Simulation summary

According to PBE0, rock-salt VO in Fm-3m has a calculated minimum direct band gap of 4.36 eV.

At the PBE+U level, CrC6O6 in Pnma shows a unit-cell edge length a of 12.733 Å, a lattice parameter b of 11.861 Å and a cell length c of 6.820 Å. As measured, it has a = 11.769, b = 11.092, c = 6.332 Å (diffraction, on the paper's own axes).

At the PBEsol, Reuss's bound at 300 K, on the crystal relaxed again in that level, smithsonite (ZnCO3) shows a bulk modulus of 117 GPa. In the lab, it shows a bulk modulus of 124 GPa.

At the PBE level, Ti2CS in P63/mmc shows a C33 of 354 GPa, a C44 of 159 GPa and a C66 of 118 GPa.

According to revTPSS, hcp Cd in P63/mmc has a G (polycrystalline average) of 28.8 GPa, an isotropic modulus of elasticity E of 74.8 GPa, an isotropic Poisson's ratio of 0.296, a C11 of 135 GPa, a C12 of 48.7 GPa and a C13 of 41.8 GPa. Experimentally, it has a shear modulus of 24 GPa (polycrystal, 298 K), a Young's modulus of 56 GPa, a Poisson's ratio of 0.3 (hexagonal, polycrystal), a C11 of 121 GPa (hexagonal, single crystal, 293 K, isothermal), a C12 of 41 GPa (hcp (Mg type), single crystal) and a C13 of 39.9 GPa (hexagonal, single crystal, 300 K).

According to HSE06, colquiriite LiCaAlF6 has a G (polycrystalline average) of 38.0 GPa, an isotropic modulus of elasticity E of 96.7 GPa, an isotropic Poisson's ratio of 0.272, a C11 of 119 GPa, a C12 of 42.5 GPa and a C13 of 50.5 GPa. Measurements on it find a Young's modulus of 96 GPa.

According to r2SCANh, gamma-Ag2WO4 (at the r²SCAN equilibrium geometry) has a calculated minimum direct band gap of 3.00 eV. Measurements on it find a band gap of 3.21 eV (powder, diffuse reflectance).

At the r2SCANh level, Rb3Sb2Br9 in P-3m1 shows a unit-cell edge length a of 7.867 Å and a cell length c of 9.687 Å. Measurements on it find a = 7.939, c = 9.718 Å (diffraction).

According to r2SCAN+D3, chalcopyrite ZnSnAs2 has a C33 of 98.3 GPa, a C44 of 47.8 GPa and a C66 of 47.9 GPa.

According to optB88-vdW, CsGeI3 in R3m has a unit-cell edge length a of 8.393 Å and a cell length c of 10.578 Å. As measured, CsGeI3 (R3m) has a = 8.358, c = 10.61 Å (293 K, diffraction).

At the HSE06 with spin-orbit coupling level, ZnAs in Pbca (on the r2SCAN structure) shows a calculated VBM–CBM gap of 0.90 eV. Experiment gives it a band gap of 0.9 eV (diffuse reflectance).

According to PBE+D3, inverse Heusler Fe2CoGa has a unit-cell edge length a of 5.667 Å.

According to MS2, orthorhombic PdS2 has a unit-cell edge length a of 5.445 Å, a lattice parameter b of 5.540 Å and a cell length c of 8.153 Å. Experimentally, it has a = 5.46, b = 5.541, c = 7.531 Å (diffraction, on the paper's own axes).

At the PBE0 level, antifluorite Mg2Ge shows a unit-cell edge length a of 6.377 Å. In experiments on it, a = 6.39 Å.

According to r2SCAN+U, with HSE06's ε∞, RbCoF3 in Pm-3m (remark: with the DFT code's ε∞) has a static relative permittivity of 6.1. As measured, it has a static permittivity of 6.32 (infrared reflectivity fit).

According to r2SCANh, RbCuZrS3 in Cmcm has a volume of 22.7 Å3/atom.

At the AM05 level, chalcopyrite CuAlTe2 shows a ΔEf of -0.28 eV/atom.

At the PBEsol level, α-FeP4 in P21/c shows a volume of 14.0 Å3/atom. Measurements on FeP4 (C2221) find a volume of 14.13 Å³/atom (diffraction).

According to r2SCAN+D3, orthorhombic PdSe2 in Pbca has a ΔEf of -0.31 eV/atom.

According to revPBE+D3, chalcopyrite AgFeSe2 has a ΔEf of -0.16 eV/atom.

At the vdW-DF3-opt2 level, KEuGeS4 in P21 shows a unit-cell edge length a of 6.657 Å, a lattice parameter b of 6.438 Å, a cell length c of 8.609 Å and a β angle of 107.89 deg.

According to r2SCANh, C14 GdRu2 has a unit-cell edge length a of 5.272 Å and a cell length c of 8.926 Å. Measurements on it find a = 5.271, c = 8.904 Å (MgZn2 type).

According to rev-vdW-DF2, rhombohedral AgTaO3 in R3c has a calculated VBM–CBM gap of 1.87 eV.

According to PBE, 1T-CrTe2 in P-3m1 has a spin moment of chromium of 2.70 Bohr magnetons.

At the optB86b-vdW level, α-CdSO4 in Pmn21 shows a unit-cell edge length a of 6.582 Å, a lattice parameter b of 4.716 Å and a cell length c of 4.752 Å. Experimentally, it has a = 6.558, b = 4.698, c = 4.719 Å (diffraction, on the paper's own axes).

According to r²SCAN, CdSiO3 in P21/c has a volume of 12.7 Å3/atom. When CdSiO3 (P21/c) is measured, the volume is 12.62 Å³/atom (293 K, diffraction).

According to SCAN, CuV2S4 in Fd-3m has a magnetization M of 0.43 μB per atom.

According to HSEsol, rutile MnF2 in P42/mnm has a calculated minimum direct band gap of 4.68 eV. As measured, MnF2 (P42/mnm) has a band gap of 9.0 eV (rutile).

According to LDA, Ag7PbP3S12 in P21/c has a volume of 19.9 Å3/atom. In the lab, Ag7PbP3S12 (P21/c) shows a volume of 21.37 Å³/atom (293 K, diffraction).

At the HSE06 level, Tl2CdSnSe4 in I-42m shows a ΔEf of -0.53 eV/atom.

At the r2SCAN0 level, Cs2NaBiCl6 in Fm-3m shows a calculated minimum direct band gap of 5.86 eV.

At the rev-vdW-DF2 level, cubic La2O3 in Ia-3 shows a calculated VBM–CBM gap of 3.36 eV. In the lab, La2O3 (C-form, Ia-3) shows an optical gap of 5.6 eV (film, onset of strong absorption, UV absorption edge).